Computed values

- B1 tantalum monocarbide: DFT-r2SCAN electron-phonon mass enhancement parameter λ 0.995, electron mean free path at 300 K 3.559 nm; vs observed: electron–phonon coupling constant = 0.62
- phi-AgIn2 (I4/mcm): revPBE density of states within about 0.2 eV of the Fermi energy 0.429 states/eV per atom
- YGa2 (No. 191), (0001) biaxial strain, ε∥ = +3.6%, ε⊥ = 0: DFT-PBEsol product of resistivity and electron mean free path in the ab plane 13.28 10⁻¹⁶ Ω m², ρλ product along [001] 20.77 10⁻¹⁶ Ω m², energy difference ΔE with respect to the unstrained lattice 36.65 meV per atom, average in-plane stress (tensile positive) 7.120 GPa
- cubic diamond (carbon), biaxially strained by -2% in the (001) plane: GW (G₀W₀@PBE) computed Eg 5.17 eV; vs observed: unstrained C (diamond, Fd-3m): band gap = 5.5 eV
- WHfN2 (P-6m2), on the lattice of WMoN2: DFT-PBEsol mean distance to the closest neighbouring atom 2.140 Å, average of the 6 shortest interatomic distances from the Hf site 2.250 Å
- Heusler LuPd2Sn: DFT-PBEsol compression modulus 133 GPa
- antifluorite rubidium sulphide (No. 225): DFT-PBE volume per atom 40.0 Å³/atom; vs observed: volume = 37.31 Å³/atom (diffraction)
- Hf2CB (R-3m): MACE-MPA-0 (machine-learned potential) E_form -0.70 eV per atom